Calculated properties

Within DFT (PBEsol), bismuth substituting for selenium (site 1 of 2) in BeSe<sub>2</sub>Zn in Pna2<sub>1</sub> (substituted fraction x = 1/16) is found to have a substitution energy of 3.50 eV.
When bulk Mn3Pt (cubic L1_2, Pm-3m) is measured, the band gap is 0 eV (metallic, no gap). Within PBEsol+DMFT, Mn<sub>3</sub>Pt(111) in Pm-3m (6.2 Å thick layer) is found to have a calculated band gap of 0.00 eV.
Within r²SCAN-L, ordered GaP<sub>0.4</sub>Sb<sub>0.6</sub> in Imm2 (remark: doubtful: it includes the strain energy of another functional's geometry) is found to have a formation energy of -0.29 eV per atom.
AgF<sub>5</sub>MgZn in Cmc2<sub>1</sub> was studied in N12-SX, where its calculated band gap equals 3.66 eV.